Calculated properties

## Mg₂AgAlSe₄ in I4̄2m, under biaxial strain of +0.8% in the (001) plane
HSE06 hybrid DFT results
V/N: 25.6 Å3/atom

## Ti₃Zn in Pm3̄n
vdW-DF-C09 results
V/N: 15.5 Å3/atom

## V3Ir5 in Amm2
DFT (PBEsol) results
V/N: 13.5 Å3/atom

## ZnMg₃S₃Se in R3m
SevenNet-l3i5+D3(BJ) (machine-learned potential) results
V/N: 22.4 Å3/atom

## SrMg₅Te₆ in C2/m
r2SCAN meta-GGA results
V/N: 28.2 Å3/atom

## Li₂SrPbAs₂ in P3̄m1
SevenNet-l3i5 (machine-learned potential) results
V/N: 22.9 Å3/atom

## In₅ScN₆ in P31m
r2SCAN meta-GGA results
V/N: 15.4 Å3/atom

## alpha-As, ε_[112̄0] = -2%, uniaxial
HSE06+D3(BJ) results
V/N: 20.0 Å3/atom
measured: unstrained As (R-3m): volume = 21.52 Å³/atom (299 K, diffraction)

## Y₂ZnIn in P4/mmm, ε_[001] = -2.4%, uniaxial
HSE06 hybrid DFT results
V/N: 24.4 Å3/atom

## Pt₆Si₃Ge in C2/m
r2SCAN meta-GGA results
V/N: 15.3 Å3/atom

## MgCdHgZnSe₄ in Pm
r2SCAN meta-GGA results
V/N: 26.7 Å3/atom

## WMo₃S₆Te₂ in P3m1, under biaxial strain of +1.2% in the (0001) plane
r2SCAN+rVV10 results
V/N: 20.2 Å3/atom